Computed values

VCrB2 (space group Amm2), at 2.5 GPa by HSE12s -> near-Fermi-level density of states (DOS, window half-width ≈ 0.2 eV) 0.318 states/eV per atom, Fermi-surface average of v_F 5.120 10⁵ m/s
hafnium nitride (Hf₄N) (space group Cmmm), on the lattice of Ti4N by r2SCAN+rVV10 -> near-Fermi-level density of states (DOS, window half-width ≈ 0.2 eV) 0.436 states/eV per atom
titanium nickel silicide (TiNi₂Si₂) (space group P4/mbm) by LAK -> near-Fermi-level density of states (DOS, window half-width ≈ 0.2 eV) 0.541 states/eV per atom, near-E_F spin polarization -3.52 %, maximum local spin moment 0.214 μ_B
zirconium zinc phosphide (Zr₆Zn₂P) (space group P-62m) by PBEsol -> near-Fermi-level density of states (DOS, window half-width ≈ 0.2 eV) 1.261 states/eV per atom, VRH shear modulus G 42.44 GPa, aggregate Young's modulus Y (VRH) 113.8 GPa, elastic stiffness c11 174.9 GPa, elastic stiffness c12 87.85 GPa, elastic stiffness c13 92.06 GPa
intermetallic AgIrZn₂ (space group I-4m2) by r2SCAN -> near-Fermi-level density of states (DOS, window half-width ≈ 0.2 eV) 0.412 states/eV per atom, Fermi-surface average of v_F 6.367 10⁵ m/s, directionally averaged bare plasma frequency 5.691 eV, ab-plane unscreened plasma frequency 5.170 eV, Drude ħω_p (c-axis component) 6.611 eV, direction-averaged resistivity scaling figure of merit (ρ_0λ) 10.43 10⁻¹⁶ Ω m²
gold antimonide (Au₂Sb) (space group Fm-3m) by HSEsol -> near-Fermi-level density of states (DOS, window half-width ≈ 0.2 eV) 0.289 states/eV per atom, Fermi-surface average of v_F 11.35 10⁵ m/s
trigonal BaSi₂ (space group P-3m1) by PBEsol -> near-Fermi-level density of states (DOS, window half-width ≈ 0.2 eV) 0.364 states/eV per atom, Fermi-surface average of v_F 5.924 10⁵ m/s, VRH shear modulus G 39.87 GPa, aggregate Young's modulus Y (VRH) 97.25 GPa, elastic stiffness c11 119.9 GPa, elastic stiffness c12 36.86 GPa
gold palladium tin antimonide (AuPd₂Sn₂Sb) (space group R-3m), on the lattice of AuIn2Sn2Sb by HSE06 (remark: doubtful) -> near-Fermi-level density of states (DOS, window half-width ≈ 0.2 eV) 0.424 states/eV per atom
strontium gold copper silicide (SrAuCuSi₂) (space group I-4m2), +0.8% uniaxial strain along [001] by MS2 -> near-Fermi-level density of states (DOS, window half-width ≈ 0.2 eV) 0.303 states/eV per atom
hafnium nickel nitride (Hf₃NiN) (space group Cmcm) by PBEsol -> near-Fermi-level density of states (DOS, window half-width ≈ 0.2 eV) 0.436 states/eV per atom, VRH shear modulus G 99.37 GPa, aggregate Young's modulus Y (VRH) 253.1 GPa, Poisson's ratio ν_H in the Hill approximation 0.273, aggregate compressional wave velocity V_P 4.889 km s⁻¹, polycrystalline transverse sound velocity 2.731 km s⁻¹
YNi₂B₂C (space group I4/mmm), -1.2% biaxial strain in the (100) plane by PBEsol -> near-Fermi-level density of states (DOS, window half-width ≈ 0.2 eV) 0.458 states/eV per atom, directionally averaged bare plasma frequency 4.615 eV, direction-averaged resistivity scaling figure of merit (ρ_0λ) 10.46 10⁻¹⁶ Ω m², strain energy per atom 2.597 meV/atom, mean in-plane stress σ_∥ (positive = tensile) -3.649 GPa [expt.: unstrained YNi2B2C (I4/mmm): plasma energy = 4.25 eV (by reflectance and electron energy loss)]
intermetallic Au₃Zn (space group I4/mmm) by vdW-DF-C09 -> near-Fermi-level density of states (DOS, window half-width ≈ 0.2 eV) 0.289 states/eV per atom, Fermi-surface average of v_F 12.06 10⁵ m/s
MgSc₄C₂S (space group P-6m2) by vdW-DF-cx -> near-Fermi-level density of states (DOS, window half-width ≈ 0.2 eV) 0.550 states/eV per atom
Ta2Ni3Rh (space group R-3m) by LDA (remark: doubtful: the average over energy may be far from the value at the Fermi level itself, and can even change the other way) -> near-Fermi-level density of states (DOS, window half-width ≈ 0.2 eV) 1.131 states/eV per atom
CaMnRhP2 (space group I-4m2), -1% uniaxial strain along [100] by HSE06 -> near-Fermi-level density of states (DOS, window half-width ≈ 0.2 eV) 0.259 states/eV per atom, strain energy per atom 1.226 meV/atom, tension-positive uniaxial stress -2.659 GPa
intermetallic BaCu₂In (space group R-3m) by r2SCAN+rVV10 -> near-Fermi-level density of states (DOS, window half-width ≈ 0.2 eV) 0.524 states/eV per atom, Fermi-surface average of v_F 5.646 10⁵ m/s
PdAgCu (space group P3m1) by r2SCAN -> near-Fermi-level density of states (DOS, window half-width ≈ 0.2 eV) 0.374 states/eV per atom, Fermi-surface average of v_F 7.869 10⁵ m/s, directionally averaged bare plasma frequency 6.714 eV, ab-plane unscreened plasma frequency 6.898 eV, Drude ħω_p (c-axis component) 6.330 eV, direction-averaged resistivity scaling figure of merit (ρ_0λ) 9.562 10⁻¹⁶ Ω m²
ZrMoSe₃Te (space group P3m1) by GW (G0W0@PBE) -> near-Fermi-level density of states (DOS, window half-width ≈ 0.2 eV) 0.332 states/eV per atom
ScZrRuCu (space group F-43m) by AM05 -> near-Fermi-level density of states (DOS, window half-width ≈ 0.2 eV) 0.665 states/eV per atom
intermetallic TiMnMo (space group Imma) by PBEsol+SOC -> near-Fermi-level density of states (DOS, window half-width ≈ 0.2 eV) 0.799 states/eV per atom, maximum local spin moment 1.256 μ_B, maximum absolute site-resolved orbital moment m_orb 0.006 μ_B
hafnium selenide (HfSe) (space group F-43m) by MS-PBEl -> near-Fermi-level density of states (DOS, window half-width ≈ 0.2 eV) 1.386 states/eV per atom, Fermi-surface average of v_F 2.956 10⁵ m/s, total energy with respect to the P-6m2 structure 893.0 meV/atom
Nb₃CN₂ (space group Amm2) by rev-vdW-DF2 -> near-Fermi-level density of states (DOS, window half-width ≈ 0.2 eV) 0.257 states/eV per atom
intermetallic MgYAuGa (space group F-43m), +2% uniaxial strain along [110], other dimensions held by r2SCAN (remark: doubtful) -> near-Fermi-level density of states (DOS, window half-width ≈ 0.2 eV) 0.323 states/eV per atom
lanthanum palladium zinc silicide (LaPdZn₂Si) (space group I4mm) by HSE06 -> near-Fermi-level density of states (DOS, window half-width ≈ 0.2 eV) 0.318 states/eV per atom
L12 Fe₃Ga, +2% biaxial strain in the (001) plane, other dimensions held by vdW-DF2 -> near-Fermi-level density of states (DOS, window half-width ≈ 0.2 eV) 0.524 states/eV per atom, Fermi-surface average of v_F 2.611 10⁵ m/s, near-E_F spin polarization -54.71 %, maximum local spin moment 2.414 μ_B, strain energy per atom 8.707 meV/atom, mean in-plane stress σ_∥ (positive = tensile) 5.259 GPa [expt.: unstrained Fe3Ga (Fm-3m): ordered moment = 2.5 μB (for Fe)]
ordered Ta₀.₅Nb₀.₅Mo₄ (space group Cmmm), +2% biaxial strain in the (001) plane, other dimensions held by r2SCAN (remark: doubtful) -> near-Fermi-level density of states (DOS, window half-width ≈ 0.2 eV) 0.457 states/eV per atom
Nb2Pd (space group Fmmm), +1% biaxial strain in the (100) plane by HSE12s -> near-Fermi-level density of states (DOS, window half-width ≈ 0.2 eV) 0.573 states/eV per atom, Fermi-surface average of v_F 6.090 10⁵ m/s, strain energy per atom 1.788 meV/atom, mean in-plane stress σ_∥ (positive = tensile) 1.719 GPa
B1 SiC by PBEsol -> near-Fermi-level density of states (DOS, window half-width ≈ 0.2 eV) 0.149 states/eV per atom, total energy with respect to the P63mc structure 655.4 meV/atom
intermetallic CaLaLuZn (space group I4/mmm) by PBEsol+U -> near-Fermi-level density of states (DOS, window half-width ≈ 0.2 eV) 1.132 states/eV per atom
niobium vanadium boride (NbVB₈) (space group C2/m), at 6 GPa by LDA -> near-Fermi-level density of states (DOS, window half-width ≈ 0.2 eV) 0.315 states/eV per atom
Bi2O2Te (space group I4/mmm), +2% uniaxial strain along [001] by WC -> near-Fermi-level density of states (DOS, window half-width ≈ 0.2 eV) 0.077 states/eV per atom
intermetallic Ru₂Pt (space group P6₃/mmc) by OFR2 -> near-Fermi-level density of states (DOS, window half-width ≈ 0.2 eV) 1.154 states/eV per atom